Calculated properties

In the lab, InTe (TlSe type, tetragonal, I4/mcm) at ambient pressure shows a = 8.437, c = 7.139 Å. In the lab, InTe (tetragonal, I4/mcm) at ambient pressure shows a density of 6.29 g/cm³. We ran DFT (PBE) on tetragonal InTe (at 8 gigapascals) (remark: doubtful: the k-mesh, or the interpolation on it, may be too coarse) and found that its lattice constant a is 7.744 Å, its lattice constant c is 7.053 Å, its density is 7.613 g/cm³, its mean distance to the nearest neighbour is 2.956 Å, its shortest distance from Te to its first shell of neighbours is 2.842 Å and its longest distance from Te to its first shell of neighbours is 2.842 Å.
We ran DFT (PBE) on a 2D form of CaH₄ZnO₄ (remark: doubtful) and found that its hole mass (harmonic mean over directions) is 1.305 m_e.
We ran DFT (PBE) on InGaN2 [P3m1] (-3% biaxial strain in the (11-20) plane) and found that its energy relative to the unstrained cell is 21.40 meV/atom and its mean in-plane stress, positive in tension is -8.066 GPa.
We ran DFT (PBEsol) on HfW₂NbO₈ [P2/m] and found that its density of states within about 0.4 eV of the Fermi level is 0.448 states/eV per atom.
We ran rSCAN on Au₃CuSn₄ [P3̄m1] and found that its density of states within about 0.2 eV of the Fermi level is 0.329 states/eV per atom.
When PbCd₂S₃ [Cc] (uniaxially strained by -3.6% along [010]) is calculated with DFT (PBEsol), the electron effective mass is 0.61 electron masses.
We ran PW91 on HfNiGe₂Si₂ [F222] (cell parameters taken from TiNiGe₂Si₂) and found that its density of states within about 0.2 eV of the Fermi level is 0.532 states/eV per atom.
We ran HSE06@PBE on TaNbO₅ [Pmn2₁] and found that its theoretical smallest direct gap is 4.773 eV.
When NiAs-type SnCu (uniaxially strained by +0.75% along [0001]) is calculated with DFT (PBEsol) (remark: doubtful), the energy relative to the unstrained cell is 0.749 meV/atom.
When AlInO3 [R32] is calculated with SevenNet-0 (machine-learned potential), the lowest optical phonon at the zone centre (negative if imaginary) is 140.0 cm⁻¹.
When KErH₂ [P3̄m1] is calculated with MACE-MPA-0 (machine-learned potential), the lowest optical phonon at the zone centre (negative if imaginary) is -48.34 cm⁻¹.
We ran PBE+D3(BJ) on ordered AlTe₀.₅Se₀.₂₅S₀.₂₅ [P3m1] ((0001) biaxial strain, ε = +3%) and found that its energy relative to the unstrained cell is 13.56 meV/atom and its mean in-plane stress, positive in tension is 2.623 GPa.
When LaH₂F [P6/mmm] is calculated with PW91 (remark: without LO-TO splitting), the highest zone-center phonon is 1108 cm⁻¹.
We ran DFT (PBEsol) on HfTiVN₃ [I4mm] ((001) biaxial strain, ε = +1%) and found that its volume is 10 Å³ per atom.
We ran optB88-vdW on ordered BaZr₀.₅Ti₀.₅O₃ [P4/mmm] and found that its theoretical smallest direct gap is 2.042 eV.
When RuMoN₂ [P3̄m1] is calculated with MACE-MPA-0 (machine-learned potential) (remark: without LO-TO splitting), the highest zone-center phonon is 473 cm⁻¹.
When InGa₃Al₂N₆ [P4̄m2] is calculated with PET-OMat-S (machine-learned potential) (remark: without LO-TO splitting), the highest zone-center phonon is 751 cm⁻¹.
When ordered In₀.₅Ga₀.₅S [P3̄m1] is calculated with optB88-vdW, the formation energy is -0.7 eV per atom.
We ran DFT (PBE) on Ge-IV ((110) biaxial strain, ε = +3%) and found that its theoretical band gap is 0.0 eV.
We ran PBEsol+SOC on MnP-type NiGe (+2.25% shear, axes [001] and [010]) (remark: doubtful: the k-mesh, or the interpolation on it, may be too coarse) and found that its density of states within about 0.2 eV of the Fermi level is 0.309 states/eV per atom.
We ran DFT (PBE) on HfTi₆C₇ [R3̄m] ((0001) biaxial strain, ε = -3%) and found that its volume is 10 Å³ per atom.
Experiment gives Zr0.5Ti0.5Se2 (P2/m) at ambient pressure a volume of 23.13 Å³/atom (diffraction). When ordered Zr₀.₅Ti₀.₅Se₂ [P4̄m2] (at 1 gigapascals) is calculated with PET-OMAD-S (machine-learned potential), the volume is 22 Å³ per atom.
When WTi₃O₈ [Cmmm] is calculated with revPBE, the largest spin moment on one atom is 0.264 μB.
We ran revPBE on Cd2InN [Cmcm] and found that its volume is 21 Å³ per atom.